First-principles data

## ordered Ga0.75Al0.25P0.5Sb0.5 (Cm)
DFT (PBEsol) results
volume: 24 Å³ per atom

## TaCoNiSi3 (R3m)
MACE-MPA-0 (machine-learned potential) results
volume: 14 Å³ per atom

## Y2PdGa (Fm-3m)
r2SCAN+D3(BJ)-ATM results
volume: 22 Å³ per atom

## Hf5Fe4Pd (P4/mmm)
SevenNet-l3i5 (machine-learned potential) results
volume: 16 Å³ per atom

## Zr6MnSn2 (P-62m)
HSE06 hybrid DFT results
volume: 21 Å³ per atom

## LaNb2O6 (C2/m)
r2SCAN meta-GGA results
volume: 14 Å³ per atom

## Rb2CdZn2O4 (C2/m)
r2SCAN+D4 results
volume: 16 Å³ per atom

## Fe5Co2Ni5 (C2/m)
MACE-MPA-0 (machine-learned potential) results
volume: 11 Å³ per atom

## V2PdNi (Cmmm)
HSE06 hybrid DFT results
volume: 13 Å³ per atom

## CdCl2 (R-3m)
r2SCAN+D3(BJ) results
volume: 25 Å³ per atom
experiment: volume 24.94 Å³/atom (diffraction)

## Ti4Cu2Al3Pt (Amm2)
DFT (PBEsol) results
volume: 15 Å³ per atom

## SmRu2Ge2 (I4/mmm)
PET-OMat-S (machine-learned potential) results
volume: 18 Å³ per atom
experiment: volume 17.88 Å³/atom (diffraction)

## ordered In0.5Ga0.5S (I4/mcm)
MACE-MPA-0 (machine-learned potential) results
volume: 25 Å³ per atom

## Ba2MgBi2 (Ibam)
r2SCAN meta-GGA results
volume: 40 Å³ per atom

## K2NaBP2 (C2/m)
SOGGA results
volume: 26 Å³ per atom
experiment: volume 27.16 Å³/atom (diffraction)

## Ca6Ir6Al2Ga (Immm)
DFT (PBEsol) results
volume: 20 Å³ per atom